Computed values

SiGe5N8 (Pm), (001) in-plane biaxial strain of -0.75% by HSE06@PBE → theoretical band gap 4.12 eV
WMoSe2Te2 (P3m1), -1.5% biaxial strain in the (0001) plane, other dimensions held by GW (G₀W₀@PBE) (remark: doubtful: the k-points may have missed a band edge, or a crossing of bands) → theoretical band gap 0.94 eV
Ba2TiSnO6 (Fm-3m) by HSEsol → theoretical band gap 4.62 eV
TiSiO4 (F-43m), on the lattice of GeSiO4 by r2SCAN meta-GGA (remark: doubtful) → theoretical band gap 5.12 eV
CuMgAsBr, sheet by DFT (PBE) → theoretical band gap 0.00 eV
Pb2HfTiO6 (P4mm) by HSE06 hybrid DFT → theoretical band gap 3.54 eV
CdZnSe2 (R3m), +3% equibiaxial strain in (0001), other strain components zero by RPBE → theoretical band gap 0.59 eV; vs measured: unstrained CdZnSe2 (alloy, F-43m): band gap = 2.1 eV (experimental value quoted from Adachi's 2009 compilation)
LaBO3 (Pnma), external pressure of 1.5 GPa by PBEsol+D3(BJ) → theoretical band gap 4.82 eV
CaCdBr4 (P2/m), +3% uniaxial strain along [001] by HSE06@PBE → theoretical band gap 4.06 eV
Na3TaNb2O9 (P-3m1), (0001) in-plane biaxial strain of +1% by HSE06@PBE → theoretical band gap 3.61 eV
LaLuO3 (P3m1), (0001) in-plane biaxial strain of +2% by HSE06@PBE → theoretical band gap 5.87 eV; vs measured: unstrained LaLuO3 (perovskite, Pnma): optical gap = 5.6 eV
MgS (P3m1), (0001) in-plane biaxial strain of +1% by DFT (PBE) → theoretical band gap 3.24 eV
WS2 (P6_3/mmc) by HSE06 hybrid DFT → theoretical band gap 1.37 eV; vs measured: band gap = 1.3 eV (single crystal, p-type)
AgInAsCl (I212121), -1% biaxial strain in the (001) plane by HSE06@PBE (remark: doubtful: the step to a band edge, which was taken from another method's bands, may not hold here) → theoretical band gap 0.87 eV
ZrS3 (P2_1/m), (001) in-plane biaxial strain of +1% by HSE06@PBE → theoretical band gap 2.23 eV; vs measured: unstrained ZrS3 (monoclinic, P21/m): optical gap = 2.17 eV (single crystal, optical transmission)
Fe4S3Te (P4mm), (001) in-plane biaxial strain of +3% by PBE+D3(BJ) (remark: doubtful) → theoretical band gap 0.00 eV
Li6ZnO4 (P4_2/nmc) by HSE06@PBE → theoretical band gap 5.32 eV
SnSSe (C2/m) by GW (G₀W₀@PBE) → theoretical band gap 1.24 eV; vs measured: SnSSe (alloy, P-3m1): band gap = 1.59 eV (nanostructure, diffuse reflectance)
SbNbAs2Br2 (P-6m2), fixed SbNbAs2Cl2 cell by PBE+D3(BJ) → theoretical band gap 0.00 eV
MoGeSi (Cmcm) by DFT (PBE) → theoretical band gap 0.00 eV
AgAsCl4 (P-1), on the lattice of AgSbCl4 by vdW-DF-C09 → theoretical band gap 0.00 eV
MgZn2O3 (P-3m1), +4.5% equibiaxial strain in (0001), other strain components zero by rSCAN → theoretical band gap 2.15 eV; vs measured: MgZn2O3 (alloy, P63mc): band gap = 3.99 eV (film, optical transmission)
Zr2TiVSi4 (Pmmm), external pressure of 5 GPa by DFT (PBE) → theoretical band gap 0.00 eV
ScInO3 (R32), (0001) in-plane biaxial strain of +2% by PW91 → theoretical band gap 2.67 eV
InAlSb2 (P-4m2), external pressure of 8 GPa by r²SCAN+D3(BJ) → theoretical band gap 0.97 eV
In2GeSiO7 (Cm), -0.75% uniaxial strain along [100] by PBE0@PBE → theoretical band gap 5.02 eV
HgBa2Ca2Zn3O8 (P4/mmm), +0.8% strain applied along the [100] axis by DFT (PBEsol) → theoretical band gap 0.00 eV
TlCl (F-43m) by GW (G₀W₀@PBE) → theoretical band gap 5.20 eV; vs measured: TlCl (cubic, Pm-3m): band gap = 3.2 eV
WMoSe3Te (P3m1), +2% equibiaxial strain in (0001), other strain components zero by DFT-LDA (remark: doubtful: the gap is so narrow that the bands may be crossed or inverted) → theoretical band gap 0.03 eV
cubic HfO2 (Fm-3m), external pressure of 8 GPa by DFT (PBE) → theoretical band gap 3.82 eV; vs measured: HfO2 (phase not stated) at ambient pressure: band gap = 5.5 eV
Al2Cu (P-3m1) by DFT-LDA → theoretical band gap 0.00 eV; vs measured: Al2Cu (Al2Cu type, I4/mcm): band gap = 0 eV (a metal, no gap)
NaNO2 (Imm2), under uniaxial strain of +2% in the [010] direction, other dimensions fixed by HSE06@PBE → theoretical band gap 4.43 eV; vs measured: unstrained NaNO2 (Imm2): optical gap = 3.14 eV (293 K)